Computed values

PuRuB4 (Cmmm), +2% uniaxial strain along [010] / DFT-PBEsol (remark: not the ground state) / net magnetic moment 0.75 μB per atom
LaFeGa3 (I4mm) / DFT-PBEsol / net magnetic moment 0.40 μB per atom
MnO₆Sr₂W (P2₁/c) / DFT-HSE06 (remark: not the ground state) / net magnetic moment 0.50 μB per atom
Fe2AuNi4 (Imm2) / HISS / net magnetic moment 1.36 μB per atom
Fe2Ga2S5 (P-3m1) / BEEF-vdW (remark: not the ground state) / net magnetic moment 0.84 μB per atom
MnSiTe₄Tl₂ (I-42m) / TPSSh / net magnetic moment 0.00 μB per atom
SrOsF6 (R-3m), on the lattice of BaOsF6 / DFT (LDA) / net magnetic moment 0.25 μB per atom
Al₁₀NbNi₂TaTi₂ (I4/mmm) / DFT (LDA) / net magnetic moment 0.09 μB per atom
HfNb₂O₈Ti (P2/m) / DFT-r2SCAN / net magnetic moment 0.16 μB per atom
FeK₂O₆Ru (R3m), -1.5% uniaxial strain along [0001], other dimensions held / OFR2 / net magnetic moment 0.16 μB per atom
ErP (Fm-3m), +1.2% biaxial strain in the (110) plane / DFT-PBEsol (remark: not the ground state) / net magnetic moment 1.39 μB per atom
Co₃S₂Ti₂ (R-3m), on the lattice of Co3Sn2S2 / DFT-HSE06 (remark: doubtful) / net magnetic moment 0.14 μB per atom
FeNi₂Rh (P4/mmm) / r2SCAN+SOC / net magnetic moment 1.37 μB per atom
CoPt₇ (I4/mmm), -0.8% biaxial strain in the (001) plane / SOGGA / net magnetic moment 0.43 μB per atom
Al₂CuGaMn₂ (I4/mmm) / DFT-PBEsol / net magnetic moment 0.76 μB per atom
CrPPd (P-62m), spins parallel / DFT-r2SCAN / net magnetic moment 1.06 μB per atom
ClHoS (Pmmn), +0.75% uniaxial strain along [001] / HSE06+D3(BJ) / net magnetic moment 1.33 μB per atom
Fe3Sn2 (R-3m), -3% biaxial strain in the (0001) plane / mBEEF / net magnetic moment 1.30 μB per atom [experiment: Fe3Sn2 (R-3m): net moment 1.26 μB/atom (roughly, at 5 K, by magnetometry, on a single crystal)]
Ba₂LuO₆Ru (Fm-3m), started as R-3 / SOGGA (remark: not the ground state) / net magnetic moment 0.29 μB per atom
CMn₂Si₂Ta₂ (I4/mmm) / PBEsol+SOC / net magnetic moment 0.19 μB per atom
BaMn₄P₄Y (P4/mmm), at 6 GPa / DFT-PBEsol / net magnetic moment 0.53 μB per atom
TiCo (Pm-3m), -3.6% uniaxial strain along [111], other dimensions held / DFT-PBEsol (remark: doubtful) / net magnetic moment 0.30 μB per atom
Heusler AlMn₂V / DFT-r2SCAN (remark: doubtful) / net magnetic moment 1.03 μB per atom [experiment: saturation moment per atom 0.5 μB (L2_1 Heusler)]
Co₂FeGe (P4/mmm), +0.8% biaxial strain in the (001) plane / DFT-PBEsol / net magnetic moment 1.32 μB per atom [experiment: unstrained Co2FeGe (Fm-3m): net moment 1.44 μB/atom]